According to r2SCAN+rVV10, Cd<sub>2</sub>HgSeS<sub>2</sub> (space group Cmc2<sub>1</sub>) has a bulk modulus of 59 GPa.

At the r²SCAN level, BaAl2Sb2O7 (space group R32) shows a bulk modulus of 61 GPa.

At the r2SCAN+rVV10 level, AlScMgO<sub>4</sub> (space group R3m) shows a bulk modulus of 183 GPa. Experimentally, AlScMgO4 (rhombohedral YbFe2O4-type layered, R-3m) has a bulk modulus of 143 GPa (300 K, high-pressure synchrotron powder XRD).

According to r2SCAN+rVV10, RbCO<sub>2</sub>N<sub>4</sub> (space group C2/c) has a bulk modulus of 26 GPa.

At the r2SCAN+rVV10 level, In<sub>3</sub>Bi<sub>3</sub>Se<sub>8</sub> (space group R-3m) shows a bulk modulus of 52 GPa.

According to r2SCAN+rVV10, In<sub>2</sub>ZnTeS<sub>3</sub> (space group P3m1) has a bulk modulus of 41 GPa.

At the r2SCAN+rVV10 level, tungstenite (WS<sub>2</sub>) (space group P6<sub>3</sub>/mmc) shows a bulk modulus of 61 GPa. Experiment gives it a bulk modulus of 61 GPa.

According to GGA-PBEsol, MnCuCl<sub>3</sub> (space group R-3) has a bulk modulus of 16 GPa.

According to r2SCAN+U, HoY₃Fe₄Ge₈O₂₈ (space group P1) has a bulk modulus of 117 GPa.

According to r2SCAN+rVV10, CuHf<sub>3</sub>O (space group Cmcm) has a bulk modulus of 174 GPa.

At the r²SCAN level, V<sub>4</sub>Ag<sub>3</sub>O<sub>12</sub> (space group P1) shows a bulk modulus of 71 GPa.

At the r²SCAN level, La2WN3 (space group C2/m) shows a bulk modulus of 171 GPa.